Simulation summary

Calculations on tetragonal Sc2InN3 in No. 139 (-0.5% equibiaxial strain in (001)) with PBE (remark: without LO-TO splitting) yield a top optical phonon of 556 cm⁻¹. With vdW-DF2, we obtain for orthorhombic CsCu2Br3 in No. 63 (remark: doubtful: it relaxed to a cell whose proportions differ from the given one's by over 8%) a volume of 32.9 Å³ per atom. As measured, it has a volume of 29.52 Å³/atom (diffraction). With r2SCAN, we obtain for BaMn2As2 in I4/mmm a largest spin moment on one atom of 3.647 μB. In the lab, BaMn2As2 (I4/mmm) shows an ordered moment of 3.9 μB (ThCr2Si2 type, for Mn). With PBEsol, we obtain for orthorhombic LaBCO in No. 47 (+1% [001] uniaxial strain) an energy relative to the unstrained cell of 0.427 meV/atom.